## PbSr₄Se₅ (space group I4/m, #87), on the lattice of Sr4PbS5
mBEEF results
calculated lowest direct bandgap: 2.373 eV

## AlIn₄P₅ (space group Imm2, #44)
DFT-PBEsol results
calculated lowest direct bandgap: 0.958 eV
observed: Al0.2In0.8P (P63mc): band gap 1.8 eV (nanostructure, 300 K, broad cathodoluminescence peak assigned to the shell)

## MgPbSSe (space group C2/m, #12)
DFT-HSE06 results
calculated lowest direct bandgap: 2.645 eV

## HfCu₂BaS₄ (space group I222, #23)
DFT-r2SCAN results
calculated lowest direct bandgap: 1.811 eV

## Ca₄SrO₅ (space group C2/m, #12), +1.6% biaxial strain in the (001) plane, other dimensions held
DFT-PBEsol results
calculated lowest direct bandgap: 3.738 eV

## Pb₂Sn₂S₂TeSe (space group Pm, #6), +2.4% uniaxial strain along [100]
DD-RSH-CAM results
calculated lowest direct bandgap: 1.314 eV

## Zn₂MgO₃ (space group P3m1, #156), +1.5% biaxial strain in the (0001) plane
DFT-HSE06 results
calculated lowest direct bandgap: 2.938 eV
observed: Zn2MgO3 (alloy, P63mc): band gap 3.99 eV (film, optical transmission)

## Zn2GeTe4 (space group I-42m), +0.75% uniaxial strain along [100]
r2SCAN+D3(BJ)-ATM results
calculated lowest direct bandgap: 1.362 eV

## PtBa₃O₄ (space group I4/mmm, #139)
DFT (LDA) results
calculated lowest direct bandgap: 1.701 eV

## CsPH₂ (space group Imm2, #44)
DD-RSH-CAM results
calculated lowest direct bandgap: 4.097 eV

## Zn₃MgO₄ (space group P4̄3m, #215)
SCAN results
calculated lowest direct bandgap: 1.762 eV
observed: Mg0.25Zn0.75O (alloy, wurtzite, P63mc): band gap 3.8 eV (film, 300 K, optical absorption)

## SnIn₄O₈ (space group C2/m, #12), -2.4% uniaxial strain along [001]
vdW-DF-C09 results
calculated lowest direct bandgap: 1.019 eV

## Mg3CdO4 (space group P-6m2)
CAM-B3LYP results
calculated lowest direct bandgap: 6.250 eV

## TaRb₂CsSe₄ (space group I4̄2m, #121), on the lattice of CsRb2TaPo4
DFT-HSE06 results
calculated lowest direct bandgap: 2.958 eV

## 4H-tin disulfide
HSE06+D3 results
calculated lowest direct bandgap: 2.536 eV
observed: SnS2 (P-3m1): smallest direct gap 2.88 eV (optical measurement)

## Hf₂SrBaO₆ (space group R3, #146), +0.75% shear strain between [0001] and [11-20]
GLLB-SC results
calculated lowest direct bandgap: 8.168 eV

## ilmenite lithium niobate
DFT-HSE06 results
calculated lowest direct bandgap: 5.616 eV
observed: LiNbO3 (R3c): smallest direct gap 4.0 eV (single crystal, 298 K, direct transition)

## Zn₂CdBe₃Te₆ (space group P3m1, #156)
DFT-HSE06 results
calculated lowest direct bandgap: 2.277 eV

## Sn₃GeO₈ (space group P4̄m2, #115), -1% biaxial strain in the (110) plane
DD-PBE0 results
calculated lowest direct bandgap: 4.385 eV

## CaTlSeI (space group R3m)
LDA (VWN) results
calculated lowest direct bandgap: 2.231 eV

## In₄BP₄As (space group I4̄m2, #119), at 1 GPa
DFT-HSE06 results
calculated lowest direct bandgap: 0.750 eV

## Ca₂SrBaAs₂O (space group I4mm, #107), on the lattice of BaSrCa2Sb2O
RS-DDH results
calculated lowest direct bandgap: 1.801 eV

## Al₃InN₄ (space group P3m1, #156), at 4 GPa
TASK results
calculated lowest direct bandgap: 2.383 eV

## ZnCd₂O₃ (space group Cc, #9)
GW (G0W0@HSE06) results
calculated lowest direct bandgap: 1.324 eV

## PbKCsF₆ (space group P312, #149)
CAM-B3LYP results
calculated lowest direct bandgap: 9.017 eV

## RbNaMg2As2 (space group P4mm)
PBE0 results
calculated lowest direct bandgap: 2.111 eV
Voigt–Reuss–Hill shear modulus: 14.96 GPa
modulus of elasticity (Hill average): 36.75 GPa
elastic constant C11: 71.08 GPa
elastic constant C12: 5.20 GPa
elastic constant C13: 12.56 GPa

## LaK₂RbBr₆ (space group R3, #146)
DFT-PBEsol results
calculated lowest direct bandgap: 4.178 eV

## GeSi₃ (space group R3m, #160)
PBE0 results
calculated lowest direct bandgap: 2.521 eV

## CdLiKTe₂ (space group I4̄m2, #119)
DFT-HSE06 results
calculated lowest direct bandgap: 2.194 eV
harmonic average of the effective mass of holes over crystal directions: 0.610 m_e

## CdGa4As4Se (space group R3m)
DFT-HSE06 results
calculated lowest direct bandgap: 1.169 eV

## Bi₂ScNaO₆ (space group R3, #146)
DFT-PBEsol results
calculated lowest direct bandgap: 0.742 eV

## Al₄In₃P₄As₃ (space group R3m, #160), at 1 GPa
DFT-HSE06 results
calculated lowest direct bandgap: 1.782 eV